First-principles data

Formula & Space group & System & measured & Method & Result \\
\hline
AlYF$_{6}$ & Fm$\bar{3}$m & - & - & r2SCAN & formation energy -4.17 eV per atom \\
Rb$_{2}$H$_{2}$Se & C2/c & - & - & r2SCAN & ε(0) 6.4 \\
Cd2Zn4Se4STe & P1 & - & - & AM05 & calculated energy gap 1.07 eV \\
CdZn4Se5 & R3m & -0.75% biaxial strain in the (0001) plane & - & PET-MAD-S 1.6 (machine-learned potential) & minimum optical phonon frequency ω$_{min}$ at the Γ point (imaginary modes negative) 30.58 1/cm \\
post-perovskite MgGeO$_{3}$ & - & - & MgGeO3 (Pbca): optical gap = 5.68 eV (polycrystal, 295 K, diffuse reflectance) & r2SCAN & calculated energy gap 3.61 eV \\
Sr2Zn3 & P-3m1 & - & - & HSE06 & D(E) averaged from about 0.2 eV below to about 0.2 eV above E$_{F}$ 0.539 states/eV per atom \\
Rh3Sn & Pm-3m & - & - & HSE06 & formation energy -0.41 eV per atom \\
RhMnTiGe & F$\bar{4}$3m & +1.6% (001) biaxial strain, out-of-plane dimension fixed & - & PBEsol & strain-induced change in total energy 9.764 meV/atom; mean in-plane normal stress in the tension-positive convention 7.804 GPa \\
ordered In$_{0.2}$Al$_{0.8}$P$_{0.2}$Sb$_{0.8}$ & I$\bar{4}$ & - & - & PBEsol & calculated energy gap 1.15 eV \\
HfS$_{2}$ & C2/m & - & HfS2 (P-3m1): band gap = 1.96 eV & HSE06 & calculated energy gap 1.90 eV \\
Lu2Si2O7 & C2/m & -3% biaxial strain in the (100) plane & unstrained Lu2Si2O7 (C2/m): optical gap = 7.15 eV (10 K, exciton peak in synchrotron VUV luminescence excitation) & HSE06 & calculated minimum direct band gap 6.447 eV \\
Ge$_{3}$Pb$_{5}$ & R3m & - & - & HSE06 & formation energy 0.31 eV per atom \\